Computed values

cubic Mg2O4Si [Fd-3m], 5 GPa
functional: revTPSS
calculated band gap: 5.25 eV
expt.: Mg2O4Si (forsterite, Pnma) at ambient pressure: band gap 8.7 eV (300 K, normal-incidence specular reflectance)

tetragonal BInN2 [P-4m2]
functional: r²SCAN
remark: doubtful: it includes the strain energy of another functional's geometry
energy of mixing from BN and InN in the F-43m structure: 639.9 meV/atom

tetragonal Ta3Al5 intermetallic [P4/mmm]
functional: PBEsol
phonon-limited resistivity at 300 K: 43.2 μΩ cm

hcp Cd [P63/mmc]
functional: PBEsol
remark: doubtful: the k-mesh, or the interpolation on it, may be too coarse
phonon-limited resistivity at 300 K: 8.2 μΩ cm
expt.: resistivity 7.4 μΩ cm (298 K)

zinc-blende HgSe [F-43m]
functional: PBE+D3
calculated band gap: 0.00 eV
expt.: band gap 0.0 eV (zero-gap material)

AlB2-type B2Sc
functional: PBEsol
lattice constant a: 3.127 Å
lattice constant c: 3.483 Å
density: 3.749 g/cm³
mean distance to the nearest neighbour: 2.039 Å
shortest distance from Sc to its first shell of neighbours: 2.508 Å
longest distance from Sc to its first shell of neighbours: 2.508 Å
expt.: a = 3.148, c = 3.515 Å (298 K), density 3.667 g/cm³ (X-ray density)

rhombohedral ordered In0.5Al0.5N [R3m]
functional: LDA
electron effective mass: 0.14 electron masses

hexagonal La2O2S [P-3m1], at 4 GPa
functional: HSE06@PBE
calculated band gap: 4.34 eV

rhombohedral RbBiS2 (rubidium bismuth sulfide) [R-3m]
functional: PBE
volume: 29.5 Å³ per atom

tetragonal ZrS (zirconium sulfide) [P4/nmm], strained +2.25% in shear between [100] and [001]
functional: AM05
remark: doubtful
mean Fermi velocity: 4.969 10⁵ m/s

sphalerite-type CdTe
functional: PBE
volume: 35.8 Å³ per atom
expt.: volume 34.01 Å³/atom (diffraction)

tetragonal C2HfNTi2 [I4mm]
functional: PET-OMat-S (machine-learned potential)
volume: 10.9 Å³ per atom

trigonal TiMoC (titanium molybdenum carbide) [P3m1]
functional: PET-OMat-S (machine-learned potential)
lowest optical phonon at the zone centre (negative if imaginary): 191.6 cm⁻¹

fcc Al, 6 GPa
functional: rSCAN
density of states within about 0.2 eV of the Fermi level: 0.337 states/eV per atom
mean Fermi velocity: 15.33 10⁵ m/s

tetragonal ordered Ge0.5Si0.5C [P-4m2]
functional: HSE06@PBE
calculated smallest direct gap: 2.648 eV

trigonal CNZr2 [P-3m1]
functional: PBEsol
resistivity from phonons at 300 K (in the basal plane): 36.84 μΩ cm
resistivity from phonons at 300 K (along c): 18.58 μΩ cm
electron-phonon coupling constant λ: 0.528
electrons' mean free path at 300 K: 5.696 nm

trigonal ordered ZnS0.5Te0.5 [P3m1], biaxially strained by +1% in the (0001) plane
functional: PBEsol
transverse speed of sound in a polycrystal: 2.274 km/s
elastic Debye temperature: 263.1 K

rhombohedral CCdN2 [R-3m]
functional: HSE06@PBE
calculated band gap: 3.54 eV

ScAuO2 [P63/mmc], on the lattice of ScAgO2
functional: AM05
calculated smallest direct gap: 2.135 eV

B2 HfRu, with the lattice vectors of LuRu
functional: LDA
calculated band gap: 0.00 eV

rock-salt NbC [Fm-3m], +1.6% biaxial strain in the (001) plane
functional: PBEsol
density: 7.710 g/cm³
mean distance to the nearest neighbour: 2.211 Å
shortest distance from Nb to its first shell of neighbours: 2.211 Å
longest distance from Nb to its first shell of neighbours: 2.261 Å
strain normal to the (001) plane: -0.635 %
expt.: unstrained NbC (face-centred cubic, Fm-3m): density 7.82 g/cm³

rock-salt MgS [Fm-3m]
functional: PBEsol
longitudinal speed of sound in a polycrystal: 7.523 km/s
transverse speed of sound in a polycrystal: 4.523 km/s
elastic Debye temperature: 575.3 K

AlB2-type B2Ti [P6/mmm]
functional: PBEsol
resistivity times mean free path, ρλ (along c): 27.98 10⁻¹⁶ Ω m²

CaC2-type BaO2, 7.5 GPa
functional: HSE06@PBE
calculated band gap: 3.86 eV